K2Y3BO4N2 in R-3m / r2SCAN0 / calculated smallest valence-to-conduction band separation at the same k-point: 5.69 eV / density: 4.07 g/cm3 / decomposition energy (negative if stable): 39 meV/atom
LaAcGaN3 in C2/c / hybrid DFT (HSE06) / calculated smallest valence-to-conduction band separation at the same k-point: 2.72 eV / calculated E_g (with SOC): 2.62 eV
MgCd4O5 in I-4 / hybrid DFT (HSE06) / calculated smallest valence-to-conduction band separation at the same k-point: 1.63 eV / calculated E_g (with SOC): 1.62 eV / density: 6.02 g/cm3 / decomposition energy (negative if stable): 50 meV/atom
Li2GeI2Br2 in R-3m / HSE06+D3 / calculated smallest valence-to-conduction band separation at the same k-point: 3.05 eV / calculated E_g (with SOC): 2.65 eV / density: 4.23 g/cm3 / decomposition energy (negative if stable): 40 meV/atom
TlScSe2 in R-3m / hybrid DFT (HSE06) / calculated smallest valence-to-conduction band separation at the same k-point: 1.95 eV / calculated E_g (with SOC): 0.89 eV
CuAlTe2 (copper aluminum ditelluride) in P21/c / hybrid DFT (HSE06) / calculated smallest valence-to-conduction band separation at the same k-point: 2.39 eV [measured: CuAlTe2 (chalcopyrite, I-42d): band gap = 2.06 eV (300 K)]
RbK2In3O6 in P-3m1 / hybrid DFT (HSE06) / calculated smallest valence-to-conduction band separation at the same k-point: 3.78 eV / calculated E_g (with SOC): 3.69 eV
K3SbO in Cm / hybrid DFT (HSE06) / calculated smallest valence-to-conduction band separation at the same k-point: 1.67 eV
CuZn2BS4 in I-42m / hybrid DFT (HSE06) / calculated smallest valence-to-conduction band separation at the same k-point: 3.44 eV / density: 4.07 g/cm3 / decomposition energy (negative if stable): 18 meV/atom
Li2CaMg2GeTe2 in R-3m / hybrid DFT (HSE06) / calculated smallest valence-to-conduction band separation at the same k-point: 1.97 eV / calculated E_g (with SOC): 1.16 eV
Ca2CuAlO3S in P4/nmm / hybrid DFT (HSE06) / calculated smallest valence-to-conduction band separation at the same k-point: 3.24 eV
cubic hafnium(IV) nitride in I-43d / hybrid DFT (HSE06) / calculated smallest valence-to-conduction band separation at the same k-point: 1.95 eV [measured: band gap = 1.8 eV (at an unstated temperature, by x-ray absorption and emission)]
TiSnMoO7 in P21/m / hybrid DFT (HSE06) / calculated smallest valence-to-conduction band separation at the same k-point: 3.55 eV / calculated E_g (with SOC): 3.21 eV
Ba3La2GeS4 in Cm / hybrid DFT (HSE06) / calculated smallest valence-to-conduction band separation at the same k-point: 0.46 eV / calculated E_g (with SOC): 0.45 eV
Li3GaN2 (lithium gallium nitride) in Ia-3 / hybrid DFT (HSE06) / calculated smallest valence-to-conduction band separation at the same k-point: 3.74 eV [measured: band gap = 4.15 eV (cubic)]
SrAl4O7 (strontium dialuminate) in C2/c / hybrid DFT (HSE06) / calculated smallest valence-to-conduction band separation at the same k-point: 5.54 eV [measured: SrAl4O7 (C2/c): optical gap = 5.11 eV (powder, doped with 15% Dy3+, combustion synthesis, UV absorption)]
La3O4(NO3) in Cmmm / hybrid DFT (HSE06) / calculated smallest valence-to-conduction band separation at the same k-point: 3.44 eV
Zn2AlVN4 in I-4 / DFT (r2SCAN) / calculated smallest valence-to-conduction band separation at the same k-point: 2.73 eV
Li7Sr8Mg3Ga8Al14N31 in P1 / hybrid DFT (HSE06) / calculated smallest valence-to-conduction band separation at the same k-point: 3.26 eV / calculated E_g (with SOC): 3.20 eV
Ba3BiN in Pm-3m / DFT (r2SCAN) / calculated smallest valence-to-conduction band separation at the same k-point: 0.14 eV / calculated E_g (with SOC): 0.11 eV
Cd2TeSe in P-4m2 / hybrid DFT (HSE06) / calculated smallest valence-to-conduction band separation at the same k-point: 1.36 eV / calculated E_g (with SOC): 1.11 eV
WO3 (tungsten trioxide) in P21/c / r2SCAN+U+rVV10 / calculated smallest valence-to-conduction band separation at the same k-point: 2.45 eV [measured: WO3 (monoclinic, P21/c): band gap = 2.8 eV]
SrTh(BO3)2 in Pmn21 / hybrid DFT (HSE06) / calculated smallest valence-to-conduction band separation at the same k-point: 6.76 eV / density: 5.92 g/cm3 / decomposition energy (negative if stable): 39 meV/atom
ZnCo2S4 in Fd-3m / HSEsol / calculated smallest valence-to-conduction band separation at the same k-point: 2.56 eV / density: 4.84 g/cm3 / decomposition energy (negative if stable): 37 meV/atom